Sn2Pb3Si3 (Amm2) (+1.5% biaxial strain in the (001) plane) was studied in DFT-PBEsol, where its calculated band gap equals 0.00 eV.
Within DFT-HSE06, A15 PbV3 (Pm-3n, no. 223) is found to have a calculated band gap of 0.00 eV. In the lab, PbV3 (Pm-3n) shows a band gap of 0 eV (A15, a metal, no gap).
FSeY (C2/m, no. 12) was studied in vdW-DF-cx, where its calculated band gap equals 2.43 eV.
Within DFT-HSE06, CdTiO3 (Pna21) (-2.25% biaxial strain in the (010) plane) is found to have a calculated band gap of 3.76 eV. When unstrained CdTiO3 (phase not stated) is measured, the band gap is 2.8 eV.
Within DFT (LDA), C3HfN3Zr5 (Cm, no. 8) ((001) in-plane biaxial strain of -3.6%) is found to have a calculated band gap of 0.00 eV.
NbO4Sc (P-4m2, no. 115) was studied in B1WC, where its calculated band gap equals 3.18 eV. In experiments on NbO4Sc (P2/c), the optical gap is 4.8 eV (from a fit with excitons, not a Tauc plot, at room temperature, by diffuse reflectance, on a powder).
AgAs2AuEu2 (P-6m2, no. 187) (uniaxial strain ∥ [1-100]: +3%) was studied in DFT-HSE06, where its calculated band gap equals 0.00 eV.
FLuO3Sr2 (P4/nmm, no. 129) (fixed Sr2ScO3F cell) was studied in DFT-HSE06, where its calculated band gap equals 4.71 eV.
Within DFT-PBEsol, Ir3Mo2 (P3m1, no. 156) (P = 12 GPa) is found to have a calculated band gap of 0.00 eV.
Within DFT-r2SCAN, C4HN5 (P21/c, no. 14) is found to have a calculated band gap of 4.24 eV.
K2Li4LuSb4Sc (C2/m, no. 12) was studied in DFT-r2SCAN, where its calculated band gap equals 0.64 eV.
Ca2Co2SiN (Immm) was studied in PBEsol+DMFT, where its calculated band gap equals 0.00 eV.
Ga3In5SSe7 (P3m1, no. 156) ((0001) in-plane biaxial strain of +1.6%) was studied in evGW@r2SCAN, where its calculated band gap equals 1.37 eV.
Within HSE12s, Li2S2SiTe2Zn (C2, no. 5) is found to have a calculated band gap of 2.70 eV.
CaCuO2 (P4/mmm) was studied in BLYP, where its calculated band gap equals 0.00 eV. Experiment gives it a band gap of 1.5 eV.
Within PBEsol+DMFT, BaCuNiO5Y (P4mm, no. 99) is found to have a calculated band gap of 0.00 eV.
Mg3La2LuN3O3 (C2/m) was studied in HISS, where its calculated band gap equals 2.48 eV.
Within DFT-HSE06, BeCdSSe (R3m, no. 160) is found to have a calculated band gap of 2.01 eV.
Within r2SCAN0, As3H4MnNS6 (R3, no. 146) ((0001) in-plane biaxial strain of +0.75%) is found to have a calculated band gap of 3.96 eV. As measured, unstrained As3H4MnNS6 (R3) has a band gap of 2.08 eV (optical absorption edge).
Within GW (G₀W₀@HSE06), C3Y4 (I-43d, no. 220) (P = 1.5 GPa) is found to have a calculated band gap of 1.03 eV.
BiCuO2 (P21/m, no. 11) was studied in PBE0, where its calculated band gap equals 2.56 eV.
Cu2ScTe4Y (P2/m, no. 10) was studied in GW (G₀W₀@HSE06), where its calculated band gap equals 0.99 eV.
beta-OPb was studied in GLLB-SC, where its calculated band gap equals 3.84 eV. Experiment gives it a band gap of 2.8 eV (massicot).
Within AM05, epsilon-In2S3 (uniaxial strain ∥ [11-20]: +0.5%) is found to have a calculated band gap of 0.39 eV. Measurements on unstrained In2S3 (I41/amd) find a band gap of 2.1 eV.
Within DFT-r2SCAN, CsRbPdSe2 (C2/m) (C2/m order with 36% unlike pairs) is found to have a calculated band gap of 1.11 eV.
NTi4 (Cmce, no. 64) (fixed Zr4N cell) was studied in GAM, where its calculated band gap equals 0.00 eV.
C2CoPu (Amm2, no. 38) ((001) in-plane biaxial strain of +2.25%) was studied in DFT-PBEsol, where its calculated band gap equals 0.00 eV.
AuZnI3 (C2/m) was studied in evGW0@r2SCAN (remark: doubtful: the cell's symmetry or starting geometry may have kept it from a lower structure), where its calculated band gap equals 2.15 eV.
spinel GeMg2O4 was studied in HSEsol, where its calculated band gap equals 5.35 eV. Experimentally, GeMg2O4 (spinel, Fd-3m) has an optical gap of 5.1 eV (film, spectroscopic ellipsometry).
C14H10Br2 (P21/c, no. 14) (P = 1 GPa) was studied in DD-RSH-CAM, where its calculated band gap equals 5.99 eV.
Within HISS, Se3Y2 (P-3m1, no. 164) (strained +0.75% in shear between [1-100] and [0001]) is found to have a calculated band gap of 2.15 eV.
Within rev-vdW-DF2, AsS (C2/c, no. 15) (P = 4.5 GPa) is found to have a calculated band gap of 0.85 eV. As measured, AsS (realgar, P21/c) at ambient pressure has a band gap of 2.5 eV.